CaFe<sub>4</sub>Si<sub>2</sub> (P4<sub>2</sub>/mnm) was studied in r2SCAN, where its maximum atomic magnetic moment μ<sub>max</sub> equals 2.60 μ_B, its magnetic polarization J equals 1.11 T, its absolute spin polarisation at the Fermi level equals 25 % and its lowest energy among non-FM spin configurations, referenced to FM equals 13 meV per magnetic atom. Within r2SCAN, HfTiNb2C4 (I-4m2) is found to have a magnetic moment per atom of 0.00 μB/atom. Within HSE06, NdBN<sub>2</sub> (R-3c) is found to have a B (HSE06) of 158 GPa, a G<sub>HSE06</sub> of 73 GPa and a Young's modulus calculated with HSE06 of 191 GPa. In<sub>3</sub>SbO<sub>6</sub> (R-3) was studied in r2SCAN, where its bulk modulus K equals 37 GPa. Na<sub>8</sub>Mg<sub>9</sub>Al<sub>6</sub>SiP<sub>16</sub> (P1) was studied in HSEsol, where its decomposition energy (negative if stable) equals -21 meV per atom. Within r2SCAN+rVV10, Nb<sub>3</sub>WC<sub>4</sub> (Pm-3m) is found to have a formation energy from the elements of -0.43 eV atom⁻¹. In the lab, CaCrO4 (I41/amd) shows a volume of 13.89 Å³/atom (diffraction). zircon-type calcium chromate was studied in r2SCAN+rVV10, where its average volume per atom equals 13.4 Å^3/atom. Sr<sub>3</sub>CuZn<sub>2</sub>Si<sub>3</sub> (Cmcm) was studied in LDA, where its magnetic moment per atom equals 0.00 μB/atom. Within r2SCAN, MgBeS<sub>2</sub> (I-42d) is found to have a calculated density of 2.23 g/cc, a decomposition energy (negative if stable) of 63 meV per atom and an atomization energy per atom of 4.24 eV atom⁻¹. Within r2SCAN+rVV10, ZrCuSiAs-type LaZnAsO (P4/nmm) is found to have an average volume per atom of 18.8 Å^3/atom. Within r2SCAN, V<sub>17</sub>B<sub>36</sub> (P6/mmm) (ISPIN = 1) is found to have a calculated density of 5.01 g/cc, an atomization energy per atom of 6.45 eV atom⁻¹ and an electronic density of states at the Fermi level N(E<sub>F</sub>) of 0.411 per eV per atom. Within r2SCAN, Mn3Fe2Ge3 (P63/mcm) is found to have an average volume per atom of 13.7 Å^3/atom. Within r2SCAN+rVV10, the (210) surface of Cs3BiSe3 (P213) is found to have a surface formation energy of 0.32 J/m^2. Zr<sub>5</sub>N<sub>6</sub> (R-3m) was studied in r2SCAN, where its formation energy from the elements equals -1.65 eV atom⁻¹. ErP5O14 (Pnma) was studied in r2SCAN, where its average volume per atom equals 12.3 Å^3/atom. LaInAs (P4/nmm) was studied in r2SCAN+rVV10, where its average volume per atom equals 28.2 Å^3/atom. Li4Sr2BiSbI2 (R3m) was studied in HSE06+D3, where its average volume per atom equals 27.9 Å^3/atom. Within the study of doping limits (r2SCAN+rVV10, against HSE06's band edges), WMoTeSe<sub>3</sub> (P3m1) is found to have a p-type pinning level E<sub>pin</sub> − E<sub>VBM</sub> of -1.23 eV and a CBM energy minus n-type Fermi-level pinning energy of -1.16 eV. A (11-23)-oriented surface of corundum-type titanium sesquioxide (R-3c) was studied in PBEsol, where its surface formation energy equals 1.51 J/m^2. rhombohedral CsGeBr3 (R3m) was studied in HSE06+D3, where its calculated bandgap energy equals 1.40 eV. Within r2SCAN, BaZrIr4Al3 (P4/mmm) is found to have a calculated density of 10.76 g/cc, a decomposition energy (negative if stable) of 173 meV per atom, an atomization energy per atom of 5.97 eV atom⁻¹ and an electronic density of states at the Fermi level N(E<sub>F</sub>) of 0.43 per eV per atom. Co9 Nd1 Si4 (I4/mcm) was studied in r2SCAN, where its bulk modulus K equals 196 GPa. Within r2SCAN, wurtzite-derived Mg<sub>2</sub>SbN<sub>3</sub> (Cmc2<sub>1</sub>) is found to have a calculated density of 4.35 g/cc, a decomposition energy (negative if stable) of -14 meV per atom and an atomization energy per atom of 3.92 eV atom⁻¹. Hf<sub>2</sub>As (Pnnm) was studied in r2SCAN, where its average volume per atom equals 19.5 Å^3/atom.